compound & space group & experiment & method & remark & highest Γ-point phonon frequency [cm-1] \\
\hline
ZnGeN2 & No. 166 & ZnGeN2 (Pna21): highest zone-centre phonon 785.9 cm⁻¹ (single crystal, polarized micro-Raman) & DFT-PBEsol & without LO-TO splitting & 629 \\